Computed values

HSE06 predicts that K2AuCoO4 (Pm) has a calculated maximum gap around the Fermi energy of 3.631 eV, a calculated energy of the lowest unoccupied state relative to the highest occupied state of 3.631 eV and a max. atomic spin moment ms of 1.744 μ_B.
PET-MAD-S 1.6 (machine-learned potential) predicts that the Ag2TeI4 (100) surface (I4/m) (thickness t = 12.0 Å) has a surface energy of 0.21 J m⁻².
r²SCAN gives ScAuIn5 (P4/mmm) a lattice parameter a of 4.724 Å and a c lattice constant of 7.347 Å.
HSE06 gives Pt on the Ir site (Pt(Ir)) in MgYIr4 (F-43m) (25% Pt doping) a DOS within ~0.4 eV of EF of 0.568 states/eV per atom.
HSE06 gives InSnSb (P3m1) a calculated energy gap of 0.00 eV.
PET-OMAD-S (machine-learned potential) predicts that Ta2InSe2S2 (Imm2) has an atomic volume of 21.9 Å3/atom.
SCAN predicts that As on the Se site (As(Se)) (next to 3 Al) in a sheet of InAlSe3 (8.33% As doping) (remark: doubtful: the moment doesn't fit the electron count, so bands are partly filled on this k-mesh) has a total magnetic moment per cell of 0.793 μ_B and a max. atomic spin moment ms of 0.099 μ_B.
r2SCAN+rVV10 gives neutral H at an interstitial site (H(i)) in CaCoS2O8 (C2/m) (36-atom supercell) a total magnetic moment per cell of 8 μ_B and a max. atomic spin moment ms of 2.452 μ_B.
SevenNet-l3i5 (machine-learned potential) gives K substituting for Sr in Sr2CoPdN (P4/mmm) (1 in 12) a substitution energy E_sub of 1.33 eV.
optB88-vdW gives O on the N site (O(N)) (5-fold site) in K2BC3N3 (Fdd2) (1/12 substitution) (remark: doubtful: the result may have an error that comes from the set-up or the analysis) a calculated maximum gap around the Fermi energy of 1.304 eV.
OFR2 predicts that the (100) surface of YCuBC (P4/nmm) (7.1 Å film) has a work function Φ of 3.42 eV.
PET-OMat-S (machine-learned potential) predicts that Fe3Ga (Cmcm) has an atomic volume of 12.2 Å3/atom. Experimentally, Fe3Ga (Pm-3m) has a volume of 12.67 Å³/atom (diffraction).